First-principles data

When MoSSe (P-6m2) (-0.8% biaxial strain in the (0001) plane) is calculated with HSE06, the calculated band gap Eg is 1.23 eV. In experiments on MoSSe (P3m1), the band gap is 1.96 eV (film, 1 layer, 13 K, scanning tunnelling spectroscopy).
We ran PBE on α-PbO2-type SnO₂ and found that its calculated band gap Eg is 1.13 eV. Measurements on SnO2 (Pbcn) find a band gap of 3.74 eV (film, optical transmission).
We ran GW (G0W0@PBE) on orthorhombic perovskite BaTiO₃ (+1.5% uniaxial strain along [010]) and found that its calculated band gap Eg is 3.88 eV. Experimentally, unstrained BaTiO3 (P4mm) has a band gap of 3.1 eV (single crystal).
When CdI2-type MgI₂ (+2.25% shear strain between [1-100] and [11-20]) is calculated with LDA, the calculated band gap Eg is 3.25 eV.
We ran BLYP on an isolated sheet of InI₃ and found that its calculated band gap Eg is 1.55 eV.
When CsWN₂F (P4/mmm) is calculated with rSCAN, the calculated band gap Eg is 0.00 eV.
When MgF₂ (P6₃/mmc) is calculated with HSE06@PBE, the calculated band gap Eg is 7.91 eV. Measurements on MgF2 (P42/mnm) find a band gap of 12.4 eV (reflectance).
We ran PBE on TiSi₄C₅ (R3m) (+2.4% biaxial strain in the (11-20) plane) and found that its calculated band gap Eg is 0.65 eV.